Simulation summary

formula	symmetry	system	expt.	method	remark	Néel temperature from HSE06 energy mapping [K]
HoFeO3	Pnma	-	Néel temperature = 639 K (orthoferrite)	HSE06 fit to orders, Monte Carlo	classical, and 680 K with the quantum factor	486
V3MoO6	R3	transition: Néel	-	HSE06 fit to orders, Monte Carlo	-	245
BaFe2O4	Cmc21	-	Néel temperature = 880 K (orthorhombic)	HSE06 fit to orders, Monte Carlo	classical, and 957 K with the quantum factor	684
Ba3FeSbO7	I4mm	transition: Néel	-	HSE06 fit to orders, Monte Carlo	-	227
CoAl2O4	Fd-3m	transition: Néel	Néel temperature = 9.8 K (with about 6% of the Co swapped with Al, by NMR and neutron diffraction, on a powder)	HSE06 fit to orders, Monte Carlo	-	7